crystal; space group; case; theory; result; experimental value
Ti₄MoB₂HTe; C2/m; -; r2SCAN meta-GGA; "shear modulus G 123 GPa; elastic modulus (E) 300 GPa"; -
ordered Mg₀.₇₅Zn₀.₂₅S; P4̄3m; Li atom occupying a Mg lattice site (Li_Mg); r2SCAN, against HSE06's band edges; "deepest defect level measured from the nearest band edge 1.13 eV; acceptor ionisation energy (E_A − E_V) 1.13 eV"; -
LiSrSb; Pnma; (100) surface; r2SCAN+rVV10; surface energy σ 0.83 J/m²; -
Ti₆Ni₁₇Ge₄Si₃; I4mm; -; DFT (PBEsol); "mass per unit volume 7.74 g/cm^3; E_hull (compound itself excluded from the hull) 7 meV/atom; D(E_F) 0.60 per eV per atom"; -
NbGaGe; Fdd2; -; r2SCAN meta-GGA; "shear modulus G 102 GPa; elastic modulus (E) 248 GPa"; -
Fe₂VSi; P4₂/mmc; -; r2SCAN meta-GGA; compression modulus 178 GPa; -
Al4CO4; Cmc21; -; r2SCAN meta-GGA; "shear modulus G 73 GPa; elastic modulus (E) 186 GPa"; -
Bi₁₂MoO₂₀; I23; -; DFT (PBEsol); average volume per atom 16.4 Å3/atom; -
Hf2Zr5B4N4; R3m; -; r2SCAN meta-GGA; formation enthalpy -1.40 eV atom⁻¹; -
Co₂TeO₆; P3̄1m; -; r2SCAN+U; compression modulus 258 GPa; -
ZnGaAlO₄; P4₁22; -; r2SCAN meta-GGA; "shear modulus G 98 GPa; elastic modulus (E) 254 GPa"; -
Lu₄Ni₃Si₃I; P6̄m2; -; r2SCAN meta-GGA; "mass per unit volume 8.44 g/cm^3; E_hull (compound itself excluded from the hull) 26 meV/atom; cohesive energy per atom 5.12 eV atom⁻¹; D(E_F) 0.54 per eV per atom"; -
Ag8InAl6MoF32; P-1; -; r2SCANh; calculated band gap 2.14 eV; -
Bi₁₁Sc₁₂SbO₃₆; P1; -; r2SCAN meta-GGA; average volume per atom 13.8 Å3/atom; -
Hg₈VMo₇O₃₂; P2; -; r2SCAN meta-GGA; "mass per unit volume 7.18 g/cm^3; E_hull (compound itself excluded from the hull) 26 meV/atom; cohesive energy per atom 4.45 eV atom⁻¹"; -
Sn7Nb4O24; P2/m; -; r2SCAN meta-GGA; average volume per atom 12.3 Å3/atom; -
Li₄SrO; P4/nmm; (110) slab; r2SCAN meta-GGA; NH₃ adsorption energy ΔE_ads in the molecular state from r2SCAN -0.63 eV; -
ScPtGa₂; Cmcm; (021) slab; r2SCAN meta-GGA; electron work function 3.92 eV; -
Mo₆Hg; P4/nmm; -; r2SCAN meta-GGA; "mean specific surface energy of the Wulff polyhedron 1.05 J/m²; proportion of the equilibrium particle surface occupied by the dominant facet type 71 %; flatness of the Wulff construction 4.72; equilibrium crystal shape (ECS) elongation 1; sphericity (Wulff construction) 0.63; formation energy of a 5 nm nanoparticle 0.341 eV atom⁻¹"; -
Bi₂Ge₃Te₆; P6₃mc; -; optB86b-vdW; average volume per atom 30.7 Å3/atom; Bi2Ge3Te6 (R3m): volume 28.37 Å³/atom (diffraction)
Zn20Ge2Si18AsN39; P1; -; r2SCAN meta-GGA; average volume per atom 10.6 Å3/atom; -
K₇Sc₁₅S₁₈; P31m; -; r2SCAN+rVV10; formation enthalpy -1.87 eV atom⁻¹; -
La₁₂PdBi₆Se₅; C2/m; -; r2SCAN+rVV10; compression modulus 61 GPa; -
Zr2V2C3; C2/m; -; r2SCAN meta-GGA; magnetic moment 0.00 μB per atom; -